Computed values

According to rVV10, TiSnTaS₆ (P3m1, No. 156) (-1% uniaxial strain along [11-20]) has a D(E) averaged from about 0.2 eV below to about 0.2 eV above EF of 0.329 states/eV per atom, an energy difference ΔE with respect to the unstrained lattice of 0.823 meV/atom and a uniaxial stress (+ tensile, − compressive) of -1.287 GPa.
According to HSE, Zr₄PbC₂Se (P6̄m2, No. 187) (on the lattice of Zr4SnC2Se) has a D(E) averaged from about 0.2 eV below to about 0.2 eV above EF of 0.315 states/eV per atom.
At the GGA-PBEsol level, BaYPt4 (F-43m) shows a volume per atom of 19.3 Å³/atom.
At the B3PW91 level, MgSnP₂O₈ (C2/m, No. 12) (+0.5% biaxial strain in the (010) plane) shows a calculated minimum direct energy gap of 5.212 eV.
According to PET-OMat-S (machine-learned potential), CdO (Fm-3m) (+0.8% biaxial strain in the (001) plane) has a volume per atom of 13.8 Å³/atom. In experiments on unstrained CdO (Fm-3m), the volume is 12.95 Å³/atom (diffraction).
According to r²SCAN, LaBiCu2O4 (P-3m1) (on the lattice of LaYCu2O4) has a calculated Eg of 1.34 eV.
According to DD-r²SCANH, ZnAl₂SnN₄ (Pm, No. 6) (Pm order with 46% unlike pairs) has a calculated Eg of 2.68 eV.
According to HSE12s, AuCu3-type PuPt₃ has a calculated Eg of 0.00 eV. In experiments on PuPt3 (Pm-3m), the band gap is 0 eV (AuCu3 type, metallic, no gap).
At the OFR2 level, W₂RhAl₃ (R3̄m, No. 166) (remark: doubtful: it includes the strain energy of another functional's geometry) shows an E_f of -0.33 eV atom⁻¹.
According to DFT-LDA, ordered LiBr₀.₅I₀.₅ (P4/mmm, No. 123) has an E_f of -1.64 eV atom⁻¹.
At the optPBE-vdW level, La₂CoRu₂Ni (C2/m, No. 12) shows an E_f of -0.23 eV atom⁻¹.
According to GGA-PBEsol, SiO₂ (P6₃22, No. 182) (-2.4% uniaxial strain along [11-20], other dimensions held) has a conduction-band effective mass of 0.56 m_0. As measured, SiO2 (amorphous) has an electron mass of 0.5 m_e (film, tunnelling effective mass, thermally grown thin oxide, Fowler-Nordheim tunnelling).
At the r²SCAN level, InAl₂P₂Sb (Cm, No. 8) (remark: doubtful) shows a hole effective mass (harmonic mean over directions) of 0.247 m_0.
According to PBEsol+SOC, CrN (I4/mmm, No. 139) (-3% uniaxial strain along [100]) has a D(E) averaged from about 0.4 eV below to about 0.4 eV above EF of 0.730 states/eV per atom, a maximum site-projected spin moment of 2.066 μ_B and a maximum magnitude of the site-projected orbital moment of 0.028 μ_B. When unstrained CrN (phase not stated) is measured, the ordered moment is 2.4 μB (for Cr, 77 K).
At the GGA-PBEsol level, RuPt₂Ni₂Ga₅ (P4mm, No. 99) (at 6 GPa) shows a volume per atom of 12.9 Å³/atom.
At the GGA-PBEsol level, SrTl₂Se₂O₈ (R3̄m, No. 166) (remark: doubtful) shows a hole effective mass (harmonic mean over directions) of 2.524 m_0.